Compound; Symmetry; Functional; Remark; Compression modulus [GPa]; experimental value
Ba4S3Se; Pm-3m; PET-MAD-S 1.6+D3(BJ) (machine-learned potential); -; 44; -
cubic ruthenium platinum phosphide (RuPtP); F4̄3m, cubic; PBEsol; -; 262; -
W3Ir; Pm-3n; BEEF-vdW; -; 309; -
cubic intermetallic CaYAuAg; F4̄3m, cubic; HSE06; -; 61; -
hexagonal rubidium potassium sodium antimonide (RbKNaSb); P6₃mc, hexagonal; LDA; -; 17; -
Mg4La; I4/m; PET-MAD-S 1.6 (machine-learned potential); -; 35; -
CuRhPt2Al4; P4mm; PET-OMat-S (machine-learned potential); -; 163; -
monoclinic intermetallic SrNi₃ZnAl; P2/m, monoclinic; PBEsol; -; 104; -
tetragonal intermetallic Zr₄TiGa; P4/mmm, tetragonal; PBEsol; -; 106; -
monoclinic Na1 O6 Sb1 Ti2; C2/m, monoclinic; PBEsol; -; 73; -
triclinic Cu2 Mg1 S2 Se1 Si1 Te1; P1, triclinic; PET-OMAD-S (machine-learned potential); -; 67; -
monoclinic Ca2 Mg1 O6 Te1; C2/m, monoclinic; MACE-MPA-0+D3(BJ) (machine-learned potential); -; 139; -
cubic silver vanadium telluride (Ag₃VTe₄); P4̄3m, cubic; PET-OMat-S (machine-learned potential); -; 18; -
triclinic ordered Si₀.₂₅Ge₀.₇₅TeI; P1, triclinic; rVV10; doubtful: it relaxed to a cell whose proportions differ from the given one's by over 8%; 21; -
tetragonal scandium silver antimonide (ScAg₂Sb); P4/mmm, tetragonal; PET-OMAD-S (machine-learned potential); -; 84; -
rhombohedral scandium tantalum phosphide (ScTaP₂); R3̄m, rhombohedral; MACE-MPA-0 (machine-learned potential); -; 121; -
geikielite (MgTiO₃); -; PBEsol; -; 175; bulk modulus 161 GPa (single crystal, high-pressure single-crystal X-ray diffraction)
GaAl4As3N2; R3m; PET-OMAD-S (machine-learned potential); -; 87; -
monoclinic cesium gold aluminum hydride (Cs₂AuAlH₆); Cm, monoclinic; PET-OMat-S (machine-learned potential); -; 7; -
monoclinic calcium gallium silicide (Ca₂Ga₃Si); Cm, monoclinic; PBEsol; -; 57; -
trigonal La3 O2 S1; P3̄m1, trigonal; PBEsol; -; 117; -
orthorhombic intermetallic Ti₂WAl₅; Pmmm, orthorhombic; PBEsol; -; 133; -
tetragonal intermetallic Mg₅PdIn; P4/mmm, tetragonal; PET-OMat-S (machine-learned potential); -; 49; -
tetragonal ordered Hg₂Se₀.₅S₀.₅Po; I4̄, tetragonal; PBEsol; -; 45; -